According to PBEsol, AuCo3Sn4 (space group No. 10) has a formation energy of -0.12 eV per atom.
According to HSE06, a sheet of orthorhombic GeS (space group Pnma) (4 layers) has an electron affinity (EA) of 3.29 eV. Measurements on GeS (Pnma) find an electron affinity of 4.11 eV (photoemission ionisation energy minus band gap).
According to PBEsol, CoCuSi2(100) surface (space group No. 31) (10.2 Å slab) has a density of electronic states g(E) within roughly 0.2 eV on either side of the Fermi level of 0.457 states/eV per atom.
According to PBEsol, substitutional arsenic on the tin site (As_Sn) in ordered Si0.5Ge0.375Sn0.125 (space group No. 156) (1/4 substitution) has a length of lattice vector a of 3.966 angstrom, a lattice parameter c of 13.15 angstrom, an average bond length at the dopant site (4 nearest neighbors) of 2.496 angstrom and a change in average atomic volume of -0.996 %.